Simulation summary

DFT-HSE06 predicts that CaPbP2O8 in C2/c, #15 (same cell size and shape as CaGeP2O8) has a calculated E_g of 3.9 eV.
WC predicts that CrIr2Co in Pmmn, #59 has a calculated E_g of 0.0 eV.
HSEsol predicts that NaPrRuH6 in P4/nmm, #129 (remark: doubtful: the k-points may have missed a band edge, or a crossing of bands) has a calculated E_g of 3.6 eV.
GLLB-SC predicts that SrCu2O2 in I4_1/amd, #141 (under biaxial strain of +1% in the (110) plane) has a calculated E_g of 3.3 eV. In the lab, SrCu2O2 (I41/amd) shows an optical gap of 3.34 eV (at an unstated temperature, by spectroscopic ellipsometry, on a polycrystal).
DFT-HSE06 gives Na3GaI4 in I4/mmm (+3% uniaxial strain along [110]) a calculated E_g of 2.7 eV.
HSE12s predicts that C2As2O6S2 in C2/c, #15 (at a pressure of 6 GPa) has a calculated E_g of 2.7 eV.
DFT-HSE06 gives Ta4TiVFe2 in P4/mmm, #123 a calculated E_g of 0.0 eV.
DFT-r2SCAN predicts that Pd3In in Pm-3m, #221 has a calculated E_g of 0.0 eV.